We ran DFT-r2SCAN on Hf<sub>3</sub>Ta<sub>3</sub>FeGa<sub>2</sub> (No. 189) and found that its volume is 17.7 Å³/atom.
When ErCu(TeO3)2Cl (P21/c) is calculated with r2SCAN+U, the volume is 16.3 Å³/atom. Experiment gives it a volume of 16.42 Å³/atom (293 K, diffraction).
We ran DFT-r2SCAN on KLaP<sub>4</sub>O<sub>12</sub> (No. 4) and found that its volume is 14.2 Å³/atom.
When V<sub>3</sub>Ge<sub>5</sub> (No. 52) is calculated with DFT-r2SCAN, the volume is 15.6 Å³/atom.
We ran DFT-r2SCAN on Sc2Cu (Cmcm) and found that its volume is 19.4 Å³/atom.
When TiAl3-type Pd<sub>3</sub>Tl is calculated with DFT-r2SCAN, the volume is 16.5 Å³/atom. In experiments on Pd3Tl (I4/mmm), the volume is 16.11 Å³/atom (diffraction).
When AcGeSbO6 (P-31c) is calculated with DFT-r2SCAN, the volume is 13.9 Å³/atom.
We ran DFT-r2SCAN on Ca<sub>3</sub>AlN<sub>3</sub> (No. 64) and found that its volume is 14.2 Å³/atom.
When Mg<sub>3</sub>Mn<sub>4</sub>S<sub>8</sub> (No. 12) is calculated with DFT-r2SCAN, the volume is 18.1 Å³/atom.
We ran DFT-r2SCAN on LaAg<sub>3</sub>Al<sub>2</sub> (No. 65) and found that its volume is 20.2 Å³/atom. Experiment gives LaAg3Al2 (P6/mmm) a volume of 20.21 Å³/atom (diffraction).
We ran r2SCAN+rVV10 on BrF (No. 19) and found that its volume is 21.9 Å³/atom.
When Hf2Nb4C3P3 (C2/c) is calculated with DFT-r2SCAN, the volume is 14.1 Å³/atom.
We ran r2SCAN+rVV10 on UEuTe4 (Imm2) and found that its volume is 31.6 Å³/atom.
We ran DFT-r2SCAN on Ti<sub>5</sub>InBi<sub>2</sub> (No. 140) and found that its volume is 19.5 Å³/atom.
We ran r2SCAN+rVV10 on Rb3Ac2BiS6 (C2/m) and found that its volume is 31.1 Å³/atom.
We ran r2SCAN+rVV10 on CsRb<sub>2</sub>Ag<sub>2</sub>Cl<sub>7</sub> (No. 139) and found that its volume is 28.1 Å³/atom.